First-principles data

Q: What does vdW-DF-cx give for Al6PtNiRh4 [C2/m]?
A: The calculated Eg is 0.00 eV.

Task: estimate the r²SCAN result for K3Na6SbAs2O12 [I222].
Answer: calculated Eg 3.71 eV

Q: What does HSE06+D3(BJ) give for CdGeO3 [R-3c] (at 5 GPa)?
A: The calculated Eg is 3.09 eV.

Q: What does LAK give for Co8WTiTa2 [P-4m2]?
A: The calculated Eg is 0.00 eV.

Q: What does HSE06 give for Ag2TlRbTe2 [P-3m1] (same cell size and shape as RbKAg2Te2)?
A: The calculated Eg is 1.11 eV.

Q: What does PBEsol give for Co5PtPd2 [Cmmm]?
A: The calculated Eg is 0.00 eV.

Task: estimate the N12 result for Sr3Sc2Cu2O5Se2 [I4/mmm].
Answer: calculated Eg 1.57 eV
In experiments on it, the band gap is 2.9 eV.

Task: estimate the PBE0 result for Sr6Ca6SnSi5 [P-6] (-0.75% biaxial strain in the (0001) plane).
Answer: calculated Eg 1.05 eV